Experiment gives HfMn2 (P63/mmc) a formation enthalpy of -60.9 kJ/mol (powder, high-temperature direct synthesis calorimetry). HSE predicts that C14 Laves phase HfMn2 has an enthalpy of formation of 0.00 eV per atom.
In the lab, Co2TiSi (Fm-3m) shows a formation enthalpy of -245.6 kJ/mol, or -0.6364 eV/atom (powder, 298 K, high-temperature direct synthesis calorimetry). revPBE+D3 gives full-Heusler Co2TiSi an enthalpy of formation of -0.81 eV per atom.
HSE06+D3 predicts that PdCrO2 (space group #166) has an enthalpy of formation of -1.63 eV per atom.
As measured, Zn4Si2O7(OH)2·H2O (Imm2) has a formation enthalpy of -3865 kJ/mol for Zn4Si2H4O10, or -2.003 eV/atom (298.15 K, melt solution calorimetry). revPBE+D3 gives Zn4Si2O7(OH)2·H2O (space group Imm2) an enthalpy of formation of -1.63 eV per atom.
r2SCAN-L gives Ba3Ta2Se9 (space group #14) an enthalpy of formation of -1.45 eV per atom.
AM05 predicts that vacancy-ordered double perovskite Cs2SnBr6 (space group Fm-3m) has an enthalpy of formation of -1.24 eV per atom.
GGA-PBEsol gives KSb5S8 (space group #7) an enthalpy of formation of -0.42 eV per atom.
Experimentally, ZnS (F-43m) has a formation enthalpy of -202.9 kJ/mol (sphalerite, 298 K). HSEsol gives zinc blende ZnS an enthalpy of formation of -0.98 eV per atom.
Measurements on CuSO4 (Pnma) find a formation enthalpy of -771.4 kJ/mol, or -1.333 eV/atom (orthorhombic). GGA-PBEsol gives CuSO4 (space group #62) an enthalpy of formation of -1.12 eV per atom.
In experiments on Sr2TiO4 (I4/mmm), the formation enthalpy is -2287.4 kJ/mol, or -3.3868 eV/atom (298 K). PBE0 gives Ruddlesden-Popper Sr2TiO4 an enthalpy of formation of -3.19 eV per atom.
optB88-vdW gives B6O (space group #166) an enthalpy of formation of -0.76 eV per atom.
r²SCAN predicts that LiNb3O8 (space group #14) has an enthalpy of formation of -2.86 eV per atom.